Simulation summary

crystal & space group & case & functional & result & experiment \\
\hline
GeSi$_{2}$N$_{4}$ & P2$_{1}$/m & point defect C$_{\mathrm{N}}$ (site 1 of 4), on 1 of 16 sublattice sites & PBEsol & lattice constant a 7.802 Å; lattice constant b 2.959 Å; c 7.838 Å; ⟨d⟩ from the doped site to its 3 NNs 1.837 Å; per-atom volume change ΔV/V$_{0}$ 1.375 % & - \\
InGaAlP$_{3}$ & P3m1 & - & PBEsol & lattice constant a 3.954 Å; c 9.699 Å; calculated density 3.850 g/cm³; mean NN distance 2.383 Å; min. internuclear distance 2.344 Å & - \\
Pb2SnSe2Te & I4mm & - & PBEsol & lattice constant a 4.379 Å; c 18.51 Å; calculated density 7.660 g/cm³; mean NN distance 3.013 Å; mean nearest-neighbour (NN) distance of tellurium for a coordination number of 6 3.126 Å & - \\
cristobalite-type germanium(IV) oxide & P4$_{1}$2$_{1}$2 & - & PBEsol & lattice constant a 4.954 Å; c 7.210 Å; calculated density 3.928 g/cm³; mean NN distance 1.770 Å; min. internuclear distance 1.770 Å & a = 4.99, c = 7.06 Å (α-cristobalite type); GeO2 (rutile, P42/mnm): density 6.2777 g/cm³ (298 K, X-ray density) \\
Cs$_{2}$MgCdBr$_{6}$ & P-3m1 & - & r2SCAN & lattice constant a 7.707 Å; c 6.654 Å; calculated density 4.279 g/cm³; mean NN distance 2.932 Å; min. internuclear distance 2.690 Å & - \\
HfZr$_{2}$S$_{2}$Se$_{4}$ & P3m1 & - & PBE+D3(BJ) & lattice constant a 3.695 Å; c 17.85 Å & - \\
FeTi$_{2}$S$_{2}$Se$_{2}$ & C2/m & - & PBEsol & lattice constant a 12.40 Å; lattice constant b 3.363 Å; c 5.813 Å; calculated density 5.687 g/cm³; mean NN distance 2.346 Å; lattice parameter β (conventional cell) 115.9 deg & - \\
TiO2(B) & C2/m & - & PBE & lattice constant a 12.27 Å; lattice constant b 3.755 Å; c 6.625 Å; calculated density 3.634 g/cm³; mean NN distance 1.861 Å; lattice parameter β (conventional cell) 107.0 deg & a = 12.179, b = 3.741, c = 6.525 Å (powder, diffraction, on the paper's own axes), density 3.73 g/cm³ (TiO2(B), monoclinic) \\
In$_{3}$Ga$_{2}$N$_{5}$ & Cm & - & PBEsol & lattice constant a 11.27 Å; lattice constant b 3.373 Å; c 8.301 Å; calculated density 6.704 g/cm³; mean NN distance 2.007 Å; lattice parameter β (conventional cell) 119.6 deg & - \\
Ge$_{3}$Si & Cm & point defect Ga$_{\mathrm{Ge}}$ (site 2 of 6), on 1 of 24 sublattice sites & PBE & lattice constant a 14.94 Å; lattice constant b 4.002 Å; c 6.933 Å; ⟨d⟩ from the doped site to its 4 NNs 2.448 Å; per-atom volume change ΔV/V$_{0}$ 0.022 % & - \\
MoSi$_{4}$C$_{5}$ & R3m & point defect N$_{\mathrm{C}}$ (site 1 of 5), 6.67% N-doped & PBEsol & lattice constant a 3.067 Å; c 39.50 Å; ⟨d⟩ from the doped site to its 4 NNs 1.936 Å; per-atom volume change ΔV/V$_{0}$ -0.626 % & - \\
tungsten mononitride & P6$_{3}$mc & - & PBE & lattice constant a 2.918 Å; c 6.457 Å & - \\
lithium gold aluminum arsenide Li₂AuAlAs₂ & R3m, No. 160 & - & PBEsol & lattice constant a 4.252 Å; c 20.71 Å & - \\
NbSiC$_{2}$ & P6$_{3}$mc & - & r2SCAN & lattice constant a 3.221 Å; c 10.97 Å & - \\
Sr$_{2}$ZrTiO$_{6}$ & Amm2 & - & PBEsol & lattice constant a 7.930 Å; lattice constant b 5.724 Å; c 5.793 Å; calculated density 5.183 g/cm³; mean NN distance 2.056 Å; mean nearest-neighbour (NN) distance of zirconium for a coordination number of 6 2.055 Å & - \\
Al$_{6}$As$_{4}$SbP & C222 & point defect Te$_{\mathrm{As}}$ (site 2 of 2), 6.25% Te-doped & r2SCAN & lattice constant a 5.737 Å; lattice constant b 17.18 Å; c 5.755 Å; ⟨d⟩ from the doped site to its 4 NNs 2.696 Å; per-atom volume change ΔV/V$_{0}$ 0.822 % & - \\